First-principles data

compound & symmetry & system & theory & remark & result & lab value \\
\hline
rhombohedral indium monoselenide & - & +3% shear strain between [1-100] and [0001] & HSE06+D3 & - & nearest-neighbor distance averaged over all atoms 2.638 Å; shortest In–neighbor distance in the first coordination shell 2.637 Å; longest In bond length in the first coordination shell 2.788 Å & - \\
CdRhNiPb & F-43m & - & r2SCAN+SOC & - & average DOS within approximately ±0.2 eV of the Fermi level 0.783 states/eV per atom & - \\
BaVO2 & R-3m & - & HSE06 & not the ground state & net spin moment 0.8 μB per atom & - \\
SrZnPt2Sn & I-4m2 & - & GGA-PBEsol & - & bulk resistivity at room temperature 14 μΩ-cm & - \\
AgP3O6 & P2/m & - & SevenNet-l3i5 (machine-learned potential) & - & E$_{form}$ -0.9 eV/atom & - \\
F$_6$MnSn & R$\bar{3}$, rhombohedral & - & GGA-PBEsol & not the ground state & softest optical mode frequency at q = 0 (negative if unstable) 72.61 cm⁻¹ & - \\
cubic CaZrF6 & Fm-3m & +2.4% biaxial strain in the (001) plane, other dimensions held & GGA-PBEsol & - & strain energy 10.24 meV/atom; avg. in-plane stress (+ = tension) 3.251 GPa & - \\
CdMgS$_4$Zn$_2$ & I$\bar{4}$, tetragonal & - & rev-vdW-DF2 & - & harmonic mean of the directional hole effective masses 0.420 m₀ & - \\
InN$_2$Sc & Pmma, orthorhombic & - & rev-vdW-DF2 & - & calculated bandgap energy 1.0 eV & - \\
BaBiCu & P$\bar{6}$m2, hexagonal & - & vdW-DF2 & - & average volume per atom 34 A^3/atom & BaBiCu (P63/mmc): volume = 30.43 Å³/atom (diffraction) \\
Ca3Zn3S4Te2 & P3m1 & - & TASK & - & harmonic mean of the directional hole effective masses 0.803 m₀ & - \\
NbNi & P2$_1$/m, monoclinic & - & r²SCAN & without LO-TO splitting & ω$_{max}$(Γ) 252 cm⁻¹ & - \\
Bi$_2$PdPt$_2$ & R$\bar{3}$m, rhombohedral & - & GGA-PBEsol & - & average volume per atom 21 A^3/atom & - \\
B2 AlIr & - & -1.5% uniaxial strain along [001] & PET-OMat-S (machine-learned potential) & - & strain energy 2.161 meV/atom; uniaxial tensile stress (negative in compression) -3.641 GPa & - \\
VSe & P63/mmc & +2% uniaxial strain along [0001], other dimensions held & r²SCAN & not the ground state & net spin moment 1.5 μB per atom & - \\
AlGaNP & R3m, rhombohedral & - & sX-LDA & - & calculated bandgap energy 0.0 eV & - \\
RbK2AgO2 & I4/mmm & - & v2-sregTM & - & calculated direct band gap 1.626 eV & - \\
As$_3$I$_4$PTe$_4$ & P3m1, trigonal & +2.4% uniaxial strain along [1-100], other dimensions held & r2SCAN+D3(BJ) & - & softest optical mode frequency at q = 0 (negative if unstable) 53.87 cm⁻¹ & - \\
ZrTiOSe & P-6m2 & - & r²SCAN & - & ρ$_{calc}$ 6.589 g/cm³; nearest-neighbor distance averaged over all atoms 2.338 Å; lattice parameter a 3.424 Å; lattice constant c 11.62 Å; mean O-site bond distance (CN = 6) 2.235 Å & - \\
YSc2AlN4 & Pm & - & GGA-PBEsol & - & transverse wave speed c$_T$ in a polycrystalline solid 3.422 km s⁻¹; θ$_D$ from the mean sound velocity 482.9 K & - \\
Sr2NbSnO6 & I4/m & - & GGA-PBEsol & without LO-TO splitting & ω$_{max}$(Γ) 624 cm⁻¹ & - \\
Ba3Ag2Cd2As4 & P-3m1 & - & r²SCAN & - & softest optical mode frequency at q = 0 (negative if unstable) 35.22 cm⁻¹ & - \\
RhSc$_2$Zn & Fm$\bar{3}$m, cubic & - & HSE06 & - & average DOS within approximately ±0.2 eV of the Fermi level 0.466 states/eV per atom; mean magnitude of the group velocity on the Fermi surface 6.870 10⁵ m/s; G$_H$ 42.25 GPa; modulus of elasticity (Hill average) 112.5 GPa; C$_{11}$ 160.5 GPa; C$_{12}$ 86.41 GPa & - \\
AgCLu$_2$Ru & P4/mmm, tetragonal & on the lattice of La2RuAgC & r²SCAN & - & average DOS within approximately ±0.2 eV of the Fermi level 0.493 states/eV per atom; unscreened plasma energy averaged over polarisation directions 4.120 eV; in-plane Drude plasma frequency 3.316 eV; unscreened plasma frequency along c 5.379 eV; orientationally averaged ρλ figure of merit 16.33 10⁻¹⁶ Ω m²; basal-plane ρλ 22.64 10⁻¹⁶ Ω m² & - \\
AuLaSi & I$\bar{4}$m2, tetragonal & - & GGA-PBEsol & - & basal-plane ρλ 17.14 10⁻¹⁶ Ω m²; Poisson's ratio (Hill) 0.350; aggregate compressional wave velocity V$_P$ 4.015 km s⁻¹; transverse wave speed c$_T$ in a polycrystalline solid 1.928 km s⁻¹; θ$_D$ from the mean sound velocity 227.9 K & - \\
Ga$_2$IrSc & Cmcm, orthorhombic & -3% uniaxial strain along [010] & PET-OMat-S (machine-learned potential) & without LO-TO splitting & ω$_{max}$(Γ) 236 cm⁻¹ & - \\
LiSrZn & P4/nmm, tetragonal & on the lattice of SrMgZn & HSE06 & without LO-TO splitting & ω$_{max}$(Γ) 265 cm⁻¹ & - \\
Ag$_8$Au$_2$InSb & C2/m, monoclinic & - & r²SCAN & doubtful: the k-mesh, or the interpolation on it, may be too coarse & lattice parameter a 8.314 Å; unit cell dimension b 8.247 Å; lattice constant c 6.731 Å & - \\
BiIn$_3$O$_{12}$Sb$_4$ & P1, triclinic & - & GGA-PBEsol & - & harmonic mean of the directional hole effective masses 1.461 m₀; G$_H$ 18.17 GPa; modulus of elasticity (Hill average) 43.29 GPa; highest Gamma-point phonon wavenumber of the calculated cell 682.5 cm⁻¹; Poisson's ratio (Hill) 0.191; aggregate compressional wave velocity V$_P$ 2.894 km s⁻¹ & - \\
GeMoO$_2$ & R$\bar{3}$m, rhombohedral & -2% uniaxial strain along [11-20] & GGA-PBEsol & - & average volume per atom 12 A^3/atom & - \\
SnIn2S2Te2 & R3m & - & r²SCAN & - & average DOS within approximately ±0.2 eV of the Fermi level 0.249 states/eV per atom & - \\
SiSe$_2$ (silicon diselenide) & I$\bar{4}$2d, tetragonal & - & PET-OMAD-S (machine-learned potential) & - & incompressibility 21 GPa & - \\